Simulation summary

Compound	Space group	measured	Method	Remark	Volume [Å³/atom]
BaMg2AgGa	I4mm	-	HSE06	-	26.7
RuW₂Ta	Pm	-	HSE06	-	15.7
SrCaSe4	P2/c	-	LDA	doubtful: this method may have relaxed the cell to another structure than the given one	26.5
InI	Cmcm	volume 37.35 Å³/atom (diffraction)	LDA	-	33.6